* SnPb3CGe3 [No. 8]: DFT (PBE) V/N 28.3 Å³ per atom
* CsYZr2O6 [No. 123]: DFT (PBE) heat of formation -3.03 eV atom⁻¹
* HfMoN2 [P-3m1]: DFT (PBE) (remark: without LO-TO splitting) highest optical phonon frequency at Γ 541 cm⁻¹
* cubic CsHgCl3, +0.75% uniaxial strain along [110]: DFT (PBE) minimum optical phonon frequency ω_min at the Γ point (imaginary modes negative) 33.80 cm⁻¹
* CSi5 [No. 187], -0.5% biaxial strain in the (0001) plane: r2SCAN meta-GGA perpendicular strain ε_⊥ along the (0001) normal 0.158 %
* pyrochlore Pb2Ta2O7 [Fd-3m], at 3 GPa: MACE-MPA-0 (machine-learned potential) V/N 14.1 Å³ per atom
* Tl2InGaSe4 [I-42m]: DFT (PBE) (remark: without LO-TO splitting) highest optical phonon frequency at Γ 239 cm⁻¹
* Tl2Hf2MnF14 [C2/m]: PBE+U lattice parameter a 9.495 angstrom, lattice constant b 7.139 angstrom, lattice constant c 9.268 angstrom, lattice angle β of the conventional cell 93.00 deg
* LuPtSn [No. 189], +2% biaxial strain in the (0001) plane: DFT (PBE) DOS near E_F (about ±0.2 eV) 0.350 states/eV per atom, strain energy per atom 5.067 meV atom⁻¹, average in-plane stress (tensile positive) 1.815 GPa
* YLuAl2O6 [No. 121]: DFT (PBE) calculated minimum direct band gap 3.837 eV
* Y2Ga2AlInN6 [No. 1]: HSE06@PBE calculated VBM–CBM gap 3.54 eV
* LuMnNi4In2 [No. 166], +1.6% biaxial strain in the (0001) plane: DFT (PBE) magnetic moment 0.54 Bohr magnetons per atom
* CrIr3 [Pm-3m]: PET-OMat-S (machine-learned potential) (remark: without LO-TO splitting) highest optical phonon frequency at Γ 177 cm⁻¹
* CuMgSe2 [No. 160], +2% uniaxial strain along [0001]: DFT (PBEsol) DOS near E_F (about ±0.2 eV) 0.577 states/eV per atom, mean carrier speed at the Fermi energy 3.531 10⁵ m/s, strain energy per atom 1.355 meV atom⁻¹, uniaxial stress σ (positive in tension) 1.109 GPa
* orthorhombic MgGeN2, +3% biaxial strain in the (100) plane: r2SCAN meta-GGA calculated VBM–CBM gap 3.15 eV; vs experimental value: MgGeN2 (Pna21): band gap = 4.28 eV (film, optical transmittance)
* VSnS4, sheet, +2% uniaxial strain in its plane, at right angles to a shortest lattice vector, other dimensions held: PET-OMat-S (machine-learned potential) strain energy per atom 3.175 meV atom⁻¹, uniaxial stress as force per unit width (positive for tension) 1.355 N/m